AuCuGa2O4(11-20) surface (space group P-6m2) (4.5 Å slab) was studied in r²SCAN+D4, where its E_surf equals 1.40 J m⁻².
PtNi4Cu4(100) surface (space group I4/mmm) (15.2 Å slab) was studied in LDA (remark: doubtful: it includes the strain energy of another functional's geometry), where its E_surf equals 2.99 J m⁻².
Within HISS, Ga3Al3As2Sb4 (space group P3m1) is found to have a theoretical largest eigenvalue gap in the neighborhood of the Fermi level of 0.443 eV and a theoretical HOMO-LUMO gap of 0.443 eV.
A slab cut parallel to the (10-10) plane of VAl5 (approximately 13 Å in thickness, {11-20}-oriented in the parent hexagonal frame, thallium in place of the outermost aluminum) was studied in r²SCAN (remark: doubtful), where its theoretical bandgap energy equals 0.00 eV.
H incorporated on the O sublattice (H(O)) (next to 1 Sn and 2 Ti) in Sn2TiO4 (space group P42/mbc) (1 of 16 replaced) was studied in HSE06 (remark: doubtful), where its theoretical largest eigenvalue gap in the neighborhood of the Fermi level equals 1.339 eV. In experiments on undoped Sn2TiO4 (P42/mbc), the band gap is 1.5 eV (powder, surface photovoltage spectroscopy).
Within r²SCAN+rVV10, the (001) surface of Mn2CuAs2O8 (space group P-1) (6.2 Å film) (remark: doubtful: it includes the strain energy of another functional's geometry) is found to have an E_surf of 0.55 J m⁻².
Within Stillinger-Weber (force field), Cd2Zn2Hg2S5Te (space group P1) is found to have a shear modulus (VRH average) of 30.53 GPa, an aggregate Young's modulus Y (VRH) of 79.60 GPa, a highest phonon frequency at q = 0 for the cell used in the calculation of 434.3 1/cm, an excess enthalpy over a mechanical mixture of P3 Cd2Zn4S5Te and P3 Cd2Hg4S5Te of 4.370 meV per atom, a ν_VRH of 0.303 and a longitudinal sound velocity v_l (polycrystalline) of 4.288 km/s.
A neutral Pd vacancy (V(Pd)) (10-fold site) in ScPd7As2 (space group I4/mmm) (30 atoms per supercell, pure elements as reference) was studied in PET-MAD-S 1.6 (machine-learned potential), where its formation energy E_f equals 0.81 eV.
Fe substituting for Ni (site 3 of 3) in Co3Ni5 (space group Cmmm) (1 in 20) was studied in r²SCAN, where its unit-cell parameter a equals 6.884 angstrom, its b lattice parameter equals 7.142 angstrom, its unit-cell parameter c equals 3.470 angstrom, its average distance from the dopant site to its 12 nearest neighbors equals 2.487 angstrom and its relative change in volume per atom equals 0.415 %.
Within PET-OMAD-S (machine-learned potential), Hf2Sn(001) surface (space group I4/mmm) (4.8 Å slab) is found to have an E_surf of 2.35 J m⁻².
The (110) surface of Pd3Ni7 (space group C2/m) (10.4 Å film) was studied in PBEsol, where its E_surf equals 2.40 J m⁻².
Within r²SCAN+rVV10, the (010) surface of Cs2WO2F4 (space group C2/m) (12.3 Å film) is found to have an electron affinity (EA) of 3.02 eV.
Sn incorporated on the As sublattice (Sn(As)) in BaZrAs2O8 (space group P-3) (1 of 6 replaced) was studied in PBEsol, where its substitutional energy equals 2.24 eV.
Within r²SCAN, a neutral Al vacancy (V(Al)) in La3CuAl3Si2 (space group P31m) (27-atom supercell) is found to have an electronic DOS in a window of about ±0.4 eV centered on the Fermi energy of 0.443 states/eV per atom.
Ba5Mg4Ga (space group P4/mmm) was studied in HSE06, where its theoretical bandgap energy equals 0.00 eV.
ScIn2N3(10-10) surface (space group P-3m1) (8.5 Å slab) was studied in MACE-MPA-0 (machine-learned potential), where its E_surf equals 1.63 J m⁻².